When GeHgO4Rb2 [I-4, #82] is calculated with r²SCAN, the nearest neighbours (Ge–O) is 1.77 Å, the nearest neighbours (Hg–O) is 2.24 Å and the nearest neighbours (Rb–O) is 2.74 Å.

When GdPd2Si [Pnma, #62] is calculated with r²SCAN, the states at the Fermi level per eV per atom of its element (Gd 5d) is 0.56, the states at the Fermi level per eV per atom of its element (Gd 4f) is 0.023, the states at the Fermi level per eV per atom of its element (Pd 4d) is 0.18 and the states at the Fermi level per eV per atom of its element (Si 3p) is 0.38.

We ran HSE06 on CrSbS3 [Pnma] and found that its theoretical least direct gap is 2.10 eV and its theoretical band gap with spin-orbit coupling is 1.59 eV. Experimentally, it has a band gap of 0.9 eV (resistivity against temperature).

When Sc2Ni3Cu [P63/mmc] is calculated with r²SCAN, the shear modulus is 56.6 GPa, the Young's modulus is 150 GPa, the Poisson ratio is 0.33, the density is 6.66 g/cm³, the hydrostatic bulk modulus is 145 GPa and the universal anisotropy index is 0.34.

When Ag3Cu2Sc3 [P-62m, #189] is calculated with r²SCAN, the nearest neighbours (Sc–Cu) is 2.70 Å and the nearest neighbours (Cu–Ag) is 2.76 Å.

When Al2GeSiY2 [Amm2, #38] is calculated with r²SCAN, the mean Bader charge (Y) is 1.56 e, the mean Bader charge (Al) is 0.66 e, the mean Bader charge (Ge) is -2.11 e and the mean Bader charge (Si) is -2.31 e.

When CaGa2Y2 [P4/mbm, #127] is calculated with r²SCAN, the theoretical band gap is 0.00 eV.

We ran r²SCAN on CoMnPt6 [C2/m, #12] and found that its electrons per atom (filled shells, Mn 3d) is 5.5, its band centre from the Fermi level (filled shells, Mn 3d) is -2.83 eV, its electrons per atom (filled shells, Co 3d) is 7.5, its band centre from the Fermi level (filled shells, Co 3d) is -2.89 eV, its electrons per atom (filled shells, Pt 5d) is 9.0 and its band centre from the Fermi level (filled shells, Pt 5d) is -3.48 eV.

We ran r²SCAN on CsCu3S5Sc2 [Cmcm, #63] and found that its distance to the next valence band is 0.01 eV.

We ran r²SCAN on In2Pd2Sc [R-3m, #166] and found that its nearest neighbours (Pd–Pd) is 2.73 Å, its nearest neighbours (Pd–In) is 2.76 Å and its nearest neighbours (Sc–Pd) is 2.92 Å.

We ran r2SCAN+U on MnO8TaV2 [Cmmm, #65] and found that its mean spins with what they induce (Mn) is 4 μB and its mean spins with what they induce (V) is 1 μB.

We ran r²SCAN on Be3FeOs2 [P63/mmc, #194] and found that its mean Bader charge (Fe) is -1.38 e, its mean Bader charge (Os) is -1.51 e and its mean Bader charge (Be) is 1.56 e.

When C18H30O2 [P-1] is calculated with r2SCAN+rVV10, the shear modulus is 6.1 GPa, the Young's modulus is 15.6 GPa, the Poisson ratio is 0.28, the density is 1.19 g/cm³, the hydrostatic bulk modulus is 11.6 GPa and the universal anisotropy index is 2.1.

We ran r²SCAN on MoNiB [Pnma] and found that its colour CIELAB (L*) is 80, its colour CIELAB (a*) is 0.00, its colour CIELAB (b*) is 2 and its colour CIELAB (C*) is 2.

We ran r2SCAN shifted to the HSE06 gap on MgO6PaPu [P-31c, #163] and found that its onset of direct absorption at 1 per μm is 2.85 eV, its theoretical onset above band gap is 0.19 eV, its onset of direct absorption at 10 per μm is 4.77 eV, its direct absorption at 589 nm is 0.00 per μm and its efficiency of an ideal solar cell 0.5 μm thick by direct absorption is 4.2 %.

When Cs2TlSb2Cl9 [P-3m1] is calculated with r2SCAN+rVV10, the electron density of states mass is 2.2 m_e, the effective density of conduction states at 300 K is 8.3e+19 per cm³, the distance to the next conduction band is 0.00 eV, the hole mass is 1.1 m_e, the hole density of states mass is 1.5 m_e and the effective density of valence states at 300 K is 4.6e+19 per cm³.

When (NH4)2Mo4O13 [P-1] is calculated with r2SCAN+rVV10, the elastic constant (C45) is -1.0 GPa, the elastic constant (C46) is 4.6 GPa and the elastic constant (C56) is -4.3 GPa.

We ran r²SCAN on Ga6Ni6Zr [Immm, #71] and found that its elastic constant (C44) is 64.6 GPa, its elastic constant (C55) is 85.2 GPa and its elastic constant (C66) is 71.0 GPa.

When Ag2Cr2Se6Ti [P-31m, #162] is calculated with HSE06, the theoretical least direct gap is 1.16 eV.

When Ba2Pt4CuZn3 [P-4m2] is calculated with r²SCAN, the states at the Fermi level is 0.25 per eV per atom.

When CsF6NiPd [C2, #5] is calculated with r2SCAN+U, the effective density of valence states at 300 K is 8.3e+20 per cm³, the distance to the next valence band of its spin is 0.98 eV and the distance to the valence top of the other spin is 0.83 eV.

When Co4Ga5Pt [P4/mmm, #123] is calculated with r²SCAN, the mean Bader basin volume (Co) is 12.0 Å³, the mean Bader basin volume (Pt) is 18.2 Å³ and the mean Bader basin volume (Ga) is 11.4 Å³.

We ran r²SCAN on Ca2Ge2Sn [P4/mbm, #127] and found that its states at the Fermi level is 0.39 per eV per atom.

When C15H6CuN7S [Pmn21, #31] is calculated with r2SCAN+rVV10 shifted to the HSE06 gap, the refractive index at long wavelengths is 1.96, the electronic permittivity is 3.84, the refractive index at 589 nm is 2.24, the birefringence at long wavelengths is 0.041, the birefringence at 589 nm is 0.366 and the onset of direct absorption at 1 per μm is 2.01 eV.

We ran r²SCAN on AsLaS [Pnma, #62] and found that its energy of formation is -1.91 eV/atom.

We ran r2SCAN+U on CaGe2O7V [C2, #5] and found that its hole mass (at 3° from [101]) is 9.4 m_e, its hole mass (at 18° from [10−1]) is 33 m_e and its hole mass (along b) is 44 m_e.

We ran r²SCAN on Ag2O7P2Pd [C2/c, #15] and found that its elastic constant (C46) is -4.0 GPa.

We ran r²SCAN on LaMg2Rh [Cmcm, #63] and found that its elastic constant (C44) is 30.0 GPa, its elastic constant (C55) is 42.4 GPa and its elastic constant (C66) is 10.9 GPa.

We ran r²SCAN on Sc2MnSi2 [P4/mbm] and found that its quadrupole coupling size (Mn) is 34.4 MHz, its highest NQR line (Mn) is 10.3 MHz, its field gradient Vzz (Si) is -2.45 ×10²¹ V/m² and its field gradient's asymmetry (Si) is 1.

When C16H12BrNO [P-1, #2] is calculated with r2SCAN+rVV10, the electrons per atom (filled shells, N 2p) is 3.7, the band centre from the valence band top (filled shells, N 2p) is -6.38 eV, the electrons per atom (filled shells, Br 4p) is 5.0 and the band centre from the valence band top (filled shells, Br 4p) is -2.84 eV.

We ran r2SCAN+rVV10 on C16H12N8PdPtS4 [C2/m] and found that its nearest neighbours (C–H) is 1.09 Å, its nearest neighbours (C–N) is 1.15 Å, its nearest neighbours (C–C) is 1.38 Å, its nearest neighbours (C–S) is 1.73 Å, its nearest neighbours (Pt–C) is 1.96 Å and its nearest neighbours (Pd–S) is 2.31 Å.

We ran r²SCAN on LaP4Ru4Y [P4/mmm, #123] and found that its states at the Fermi level is 0.37 per eV per atom.